Computed values

A neutral B interstitial in Ba2Cu4SnSb3 (P-4m2) (30-atom cell) was studied in HSEsol, where its electronic density of states near the Fermi level (within about 0.4 eV) equals 0.267 states/eV per atom.
Within r2SCAN meta-GGA, orthorhombic NiPt (No. 26) is found to have an electronic density of states near the Fermi level (within about 0.4 eV) of 1.036 states/eV per atom, a spin polarisation near the Fermi level of -54.65 % and a largest local spin magnetic moment μ_spin of 1.029 Bohr magnetons. Experimentally, Ni0.5Pt0.5 (alloy, Fm-3m) has an ordered moment of 0.28 μB (for Ni, magnetic diffuse neutron scattering).